| crystal | symmetry | system | measured | method | remark | result |
|---|---|---|---|---|---|---|
| CoFe₂ | #164 | - | - | PET-OMat-S (machine-learned potential) | - | lowest Γ-point phonon frequency excluding acoustic modes (imaginary reported as negative) 190.6 cm⁻¹ |
| NbVRe2 | Fm-3m | - | - | HSE06 | - | lowest Γ-point phonon frequency excluding acoustic modes (imaginary reported as negative) 182.3 cm⁻¹ |
| MnFeNiGa | F-43m | at 5 GPa | - | r2SCAN | - | mean atomic volume 11.4 Å³/atom |
| HfZr3STe7 | P3m1 | - | - | rev-vdW-DF2 | - | mean atomic volume 29.9 Å³/atom |
| BaAl2Te4 | Cccm | - | - | PBEsol | - | bulk modulus B0 24 GPa |
| zinc-blende BP | F-43m | -1% uniaxial strain along [110] | unstrained BP (F-43m): volume = 11.77 Å³/atom (diffraction) | GFN1-xTB (tight binding) | - | mean atomic volume 11.9 Å³/atom |
| K2O | Pnma | - | - | r2SCAN | without LO-TO splitting | highest Γ-point phonon frequency 331 cm⁻¹ |
| Zn₂Mg₂Hg₃Se₇ | #1 | - | - | HSE06 | - | highest phonon frequency at q = 0 for the cell used in the calculation 284.4 cm⁻¹; alloy formation enthalpy from the R3 parent compounds Hg₃Zn₄Se₇ and Hg₃Mg₄Se₇ 2.166 meV atom⁻¹ |
| Al3NAs2 | I-4m2 | -0.75% uniaxial strain along [110] | - | PET-OMat-S (machine-learned potential) | - | mean atomic volume 18.1 Å³/atom |
| Tl₂NaKI₄ | #10 | +1.5% strain applied along the [100] axis | - | GW (G0W0 from r2SCAN) | - | calculated electronic band gap 4.46 eV |
| Sb2S2Se | R-3m | - | - | r2SCAN+D3(BJ) | - | lowest Γ-point phonon frequency excluding acoustic modes (imaginary reported as negative) 54.04 cm⁻¹ |
| Sr2Ni2Ru2Si3Ge | C2 | - | - | PET-OMat-S (machine-learned potential) | - | polycrystalline shear wave velocity 3.059 km s⁻¹; Debye temperature ΘD from the average sound velocity 384.7 K |
| α-vanadium pentoxide | - | biaxial ε∥ = -1.5%, (100) plane | unstrained V2O5 (Pmmn): static permittivity = 13.84 | PBEsol | - | static relative permittivity 18.7 |
| ScAlTa2O8 | Imm2 | - | - | HSE12 | - | calculated minimum vertical band gap 4.887 eV |
| Y2Cu2Sn | Cmmm | - | - | PET-OMat-S (machine-learned potential) | - | bulk modulus B0 74 GPa |
| AuPdSrSi₂ | #119 | -1.2% strain applied along the [110] axis | - | r2SCAN+SOC | - | calculated electronic band gap 0.00 eV |
| SiGeO₄ | #82 | (1+1) SL | - | r2SCAN | - | mean atomic volume 15.3 Å³/atom |
| PtSe | P42/mmc | - | - | PET-OMAD-S (machine-learned potential) | - | lowest Γ-point phonon frequency excluding acoustic modes (imaginary reported as negative) 86.78 cm⁻¹ |
| CoNi3 | I4/mmm | - | - | r2SCAN | - | lowest Γ-point phonon frequency excluding acoustic modes (imaginary reported as negative) 203.3 cm⁻¹ |
| Sc4Se3STe2 | C2 | -1% biaxial strain in the (010) plane | - | PBEsol | - | energy relative to the unstrained structure 2.041 meV atom⁻¹; average in-plane stress (σxx + σyy)/2 (tensile > 0) -1.310 GPa |
| BiCuOTe | #129 | -1.5% strain applied along the [100] axis | - | HSEsol+SOC | - | energy relative to the unstrained structure 1.498 meV atom⁻¹; applied uniaxial stress (σ > 0 for tension) -1.674 GPa |
| AgAlTe₂ (silver aluminum telluride) | #166 | - | - | TASK | - | electron effective mass m* 0.32 m0 |
| ThLi₂Rb₂O₄ | #12 | biaxial ε∥ = +1.5%, (010) plane | - | PBEsol | - | lowest Γ-point phonon frequency excluding acoustic modes (imaginary reported as negative) 37.39 cm⁻¹; average electronic part of the relative permittivity 3.452; long-wavelength refractive index n∞ averaged over polarisation directions 1.858 |
| SnGaLa₂ | #38 | - | - | PBEsol+SOC | - | electronic DOS in a window of about ±0.2 eV centered on the Fermi energy 1.041 states/eV per atom; mean Fermi speed 2.311 10⁵ m/s |